lanthanum tantalate (space group P-4m2); GW (G₀W₀@PBE); calculated smallest direct gap 3.789 eV
B1 lithium hydride, biaxially strained by +2% in the (001) plane; GW (G₀W₀@PBE); calculated smallest direct gap 4.821 eV
MoS3, sheet, +1.5% uniaxial strain along a shortest lattice vector, other dimensions held; HSE06 (remark: doubtful: the cells may differ in a second way, such as a distortion that only some of them made, so their differences needn't come from the stated change); calculated smallest direct gap 2.138 eV
NaLaZr2O6 (space group Pmm2), external pressure of 6 GPa; r²SCAN; calculated smallest direct gap 4.181 eV
MgCdH3F (space group Amm2); HSE06+D3(BJ); calculated smallest direct gap 3.555 eV
PbFCl-type zirconium oxysulfide, biaxially strained by -1% in the (001) plane; GW (G₀W₀@PBE); calculated smallest direct gap 1.712 eV
molybdenum disulphide, isolated sheet; rev-vdW-DF2; calculated smallest direct gap 1.728 eV
Cs2PtC2 (space group P-3m1); HSE06@PBE; calculated smallest direct gap 2.122 eV
MgCdSSe (space group Pmm2); HSE06; calculated smallest direct gap 2.546 eV
BiSbTe3, isolated sheet; PBEsol; calculated smallest direct gap 1.058 eV
Ba3ZrSn2O9 (space group Cmmm); HSE06@PBE; calculated smallest direct gap 3.723 eV
Pb3SSe2 (space group C2/m), biaxially strained by +1.2% in the (001) plane; r²SCAN+rVV10; calculated smallest direct gap 0.582 eV
2H-molybdenum ditelluride; r²SCAN+rVV10; calculated smallest direct gap 1.113 eV [expt.: smallest direct gap = 1.03 eV (room-temperature photoluminescence)]
SrPbZr2O6 (space group Pmm2), constrained to the CaPbZr2O6 lattice; r²SCAN+rVV10; calculated smallest direct gap 4.026 eV
InGaAsP (space group Pmm2); r²SCAN; calculated smallest direct gap 0.768 eV
Ba2PbTiO6 (space group Fm-3m); WC; calculated smallest direct gap 1.585 eV